GGA-PBE predicts that Al3PAs2 in C222_1, no. 20 has a volumetric mass density of 3.198 g/cm³, a ⟨dNN⟩ of 2.425 Å, an a-axis length of 5.660 Å, a lattice parameter b of 16.97 Å and a c-axis lattice parameter of 5.659 Å.
MEAM (force field) predicts that L10 NiFe (+2.4% (001) biaxial strain, out-of-plane dimension fixed) has a strain energy of 16.08 meV atom⁻¹ and a mean in-plane stress (negative in compression) of 8.728 GPa.
HSE predicts that cubic SnO2 in Pa-3, no. 205 has a calculated smallest direct gap of 2.098 eV. Measurements on SnO2 (P42/mnm) find a band gap of 3.5 eV (n-type electrode).
MACE-MPA-0 (machine-learned potential) gives the lithium rhodium gallium oxide Li2RhGaO4 in P-3m1, no. 164 an enthalpy of formation of -1.5 eV per atom.
GGA-PBE predicts that the strontium calcium fluoride SrCa2F6 in I4/mmm, no. 139 (biaxially strained by +1% in the (001) plane) has a directional harmonic mean hole mass ⟨1/mh*⟩⁻¹ of 2.126 m₀, a strain energy of 1.411 meV atom⁻¹ and a mean in-plane stress (negative in compression) of 1.495 GPa.
MACE-MPA-0 (machine-learned potential) predicts that IrNi7Ge2Si6 in Pm, no. 6 (biaxially strained by +1% in the (001) plane) has a strain energy of 1.748 meV atom⁻¹ and a mean in-plane stress (negative in compression) of 2.156 GPa.
SCAN predicts that a two-dimensional (2D) nanosheet of indium iodide InI has a CBM depth below vacuum of 2.5 eV.
rev-vdW-DF2 predicts that Ge4S2SeTe in Pm, no. 6 (biaxially strained by +2% in the (001) plane) has an average volume per atom of 24 A^3/atom.
GGA-PBE gives the hafnium nickel silicide Hf3Ni2Si3 in Cmcm, no. 63 (biaxially strained by +3.6% in the (100) plane) an electronic DOS in a window of about ±0.4 eV centered on the Fermi energy of 0.499 states/eV per atom.
rev-vdW-DF2 gives Ge8SSe7 in Pm, no. 6 an enthalpy of formation of -0.3 eV per atom.
r²SCAN predicts that a two-dimensional (2D) nanosheet of molybdenum rhenium sulfide MoReS4 (remark: doubtful: it includes the strain energy of another functional's geometry) has an enthalpy of formation of -0.7 eV per atom.
GGA-PBE gives a two-dimensional (2D) nanosheet of PtPdSe2S2 (biaxial strain ε∥ = +1.6%) a calculated bandgap energy of 0.9 eV.
SevenNet-0+D3(BJ) (machine-learned potential) gives Ga2GeSiO7 in Cm (remark: without LO-TO splitting) an ω_max(Γ) of 1015 cm-1.
GGA-PBEsol predicts that KY3S3TeSe in P-6, no. 174 has a directional harmonic mean hole mass ⟨1/mh*⟩⁻¹ of 0.722 m₀.
RPBE gives the cobalt nickel silicide Co3NiSi8 in Cmmm, no. 65 an electronic DOS in a window of about ±0.4 eV centered on the Fermi energy of 0.264 states/eV per atom.
r²SCAN gives In4Br7 in R-3m a calculated smallest direct gap of 2.701 eV.
MACE-MPA-0 (machine-learned potential) gives Sr2Cu3O4I2 in I4/mmm an enthalpy of formation of -1.5 eV per atom.
PET-OMat-S (machine-learned potential) gives a two-dimensional (2D) nanosheet of Sb2SeTe2 (biaxial strain ε∥ = +0.5%) a frequency of the lowest Γ-point optical mode (negative values denote imaginary frequencies) of 46.77 cm-1.
AM05 predicts that Al4As3Sb in P3m1, no. 156 has an enthalpy of formation of -0.3 eV per atom.
r²SCAN predicts that the lanthanum gold arsenide La3Au3As4 in I-43d, no. 220 has an enthalpy of formation of -1.1 eV per atom.
GGA-PBEsol gives the iridium nickel silicide Ir4NiSi10 in I4/m, no. 87 an average volume per atom of 15 A^3/atom.
GGA-PBE gives Ru2GeSi in P4/mmm, no. 123 an electronic DOS in a window of about ±0.2 eV centered on the Fermi energy of 0.171 states/eV per atom and a mean Fermi velocity ⟨vF⟩ of 8.108 10⁵ m/s.
LDA+U predicts that perovskite RbMnF3 has a compression modulus of 76 GPa. Experiment gives it a bulk modulus of 67.5 GPa (single crystal, 300 K, from measured elastic constants, sound velocity).
PBE+D3(BJ) predicts that TiPtS2Se2 in P2/m, no. 10 has an average volume per atom of 20 A^3/atom.
rSCAN gives the sodium lithium oxide NaLiO2 in P6_3/mmc, no. 194 a calculated bandgap energy of 2.7 eV.
GGA-PBEsol gives the lanthanum lutetium oxide LaLuO3 in P3m1, no. 156 (biaxially strained by +1% in the (0001) plane) a strain energy of 2.214 meV atom⁻¹ and a mean in-plane stress (negative in compression) of 2.622 GPa.
CHGNet 0.3.0 (machine-learned potential) predicts that the copper oxide Cu2O in Pn-3m, no. 224 (biaxially strained by +2.4% in the (001) plane) has a strain energy of 0.932 meV atom⁻¹ and a mean in-plane stress (negative in compression) of 0.443 GPa.
GGA-PBE predicts that CsCl-type NbRu has an average volume per atom of 16 A^3/atom. Experimentally, NbRu (Pm-3m) has a volume of 16.14 Å³/atom (diffraction).
HSE predicts that the tin lead sulfide Sn2PbS3 in P-3m1, no. 164 (remark: doubtful: the step to a band edge, which was taken from another method's bands, may not hold here) has a calculated bandgap energy of 0.0 eV.
GGA-PBEsol predicts that a two-dimensional (2D) nanosheet of As4Se3S3 (uniaxially strained by +1% along a shortest lattice vector) has an electron effective mass of 0.89 m₀.
SevenNet-0 (machine-learned potential) gives Hf3SiO8 in Cmmm, no. 65 (Pmmm atomic arrangement) an average volume per atom of 11 A^3/atom.
PBE+D3(BJ) predicts that Au2AgIn2 intermetallic in P3m1, no. 156 has an average volume per atom of 20 A^3/atom.